Computed values

| formula | symmetry | system | observed | functional | remark | result |
|---|---|---|---|---|---|---|
| L12 Fe3Pt | #221 | - | ordered moment = 2.7 μB (Cu3Au type, for Fe, 4.2 K, atomically ordered), ordered moment = 0.5 μB (ordered fcc, for Pt) | DFT (PBE) | - | site-resolved spin magnetic moment of Fe 2.76 μB; site-resolved spin magnetic moment of Pt 0.40 μB |
| rhombohedral Na3Sn2ClF6 | #167 | based on the r2SCAN crystal structure | optical gap = 3.88 eV (UV-vis-NIR diffuse reflectance edge) | r2SCANh | - | computed electronic band gap 4.3 eV |
| rhombohedral Ba3V2O8 (barium orthovanadate) | #166 | based on the r2SCAN crystal structure | optical gap = 3.57 eV (powder, diffuse reflectance edge) | PBE0 | - | computed electronic band gap 6.2 eV |
| spinel CdCr2Se4 | Fd-3m | - | a = 10.74 Å (cubic spinel, 300 K, X-ray diffraction) | BEEF-vdW | - | unit cell dimension a 10.959 Å |
| L12 scandium trialuminide | #221 | - | - | DFT (PBEsol) | - | average volume per atom 17 Å3/atom |
| tetragonal VMoO5 (vanadyl molybdate) | #85 | - | optical gap = 0.9 eV (direct allowed extrapolation, lower of two edges, photoacoustic spectroscopy) | r2SCAN0 | - | computed electronic band gap 4.6 eV |
| rock-salt tin telluride | #225 | - | zone-centre TO phonon = 3.2 meV (rock salt, 4 K) | HSE06+D3 | negative for an imaginary frequency, though too near zero to be told from a real one; without LO-TO splitting | ω_max(Γ) -15 cm-1 |
| D-type erbium(III) sulfide | - | - | volume = 22.95 Å³/atom (diffraction) | LAK | - | average volume per atom 24 Å3/atom |
| trigonal Mn4Nb2O9 | #165 | - | - | DFT-LDA | of the electrons alone, at long wavelengths | refractive index (RI) 3.61; birefringence magnitude 0.185 |
| bcc vanadium | - | - | a = 3.03 Å (bcc) | HSEsol | - | unit cell dimension a 2.954 Å |
| orthorhombic TlHgCl3 | #62 | - | - | DFT (PBE) | it relaxed far from the starting structure | formation enthalpy -0.8 eV atom⁻¹ |
| hexagonal Be (beryllium) | #194 | - | - | r2SCAN meta-GGA | the same as without the splitting, since it has no polar mode | highest zone-center phonon frequency with LO-TO splitting 710 cm-1 |
| tetragonal HfAu2 | #139 | - | - | r2SCAN meta-GGA | - | net magnetization 0.1 Bohr magnetons per atom |
| monoclinic SrHI3O9 | #14 | - | - | optB88-vdW | - | average volume per atom 15 Å3/atom |
| monoclinic KZn4(BO3)3 | #13 | - | - | DFT (PBE) | - | formation enthalpy -1.9 eV atom⁻¹ |
| B32 lithium aluminide | - | - | - | r2SCAN+rVV10 | - | average volume per atom 16 Å3/atom |
| alpha-KHF2 | I4/mcm | - | - | r2SCANh | the highest of several in any direction | zone-centre longitudinal optic mode frequency 1694 cm-1 |
| aragonite CaCO3 | Pnma | - | volume = 12.53 Å³/atom (diffraction) | r2SCAN+D4 | - | average volume per atom 11 Å3/atom |
| C15 ScIr2 | - | - | formation enthalpy = -198.9 kJ/mol (powder, direct synthesis calorimetry) | optB86b-vdW | - | formation enthalpy -0.7 eV atom⁻¹ |
| CuSiO3·H2O | R-3 | - | a = 14.66, c = 7.83 Å (dioptase) | RPBE | - | unit cell dimension a 14.945 Å; unit-cell parameter c 7.961 Å |
| dwornikite (NiSO4·H2O) | - | - | - | PBE0 | - | computed direct gap E_g^dir 6.41 eV |
| V2AlC MAX phase | P63/mmc | - | bulk modulus = 152 GPa (sound velocities) | rVV10 | - | incompressibility 173 GPa |
| hexagonal Os (osmium) | #194 | - | shear modulus = 275.2 GPa (single crystal, Hill average of measured single-crystal constants), Young's modulus = 620 GPa (hexagonal, 298 K), Poisson's ratio = 0.25 (hcp), C11 = 749.5 GPa (single crystal, 300 K), C12 = 229.9 GPa (single crystal, 300 K), C13 = 217.8 GPa (single crystal, 300 K) | B3LYP | - | aggregate shear modulus 260 GPa; Young's modulus (isotropic average) 642 GPa; isotropic Poisson's ratio 0.233; elastic tensor component C11 722 GPa; elastic tensor component C12 219 GPa; elastic tensor component C13 228 GPa |
| IrSe2 | Pnma | on the r2SCAN structure | - | GLLB-SC | - | computed direct gap E_g^dir 0.75 eV |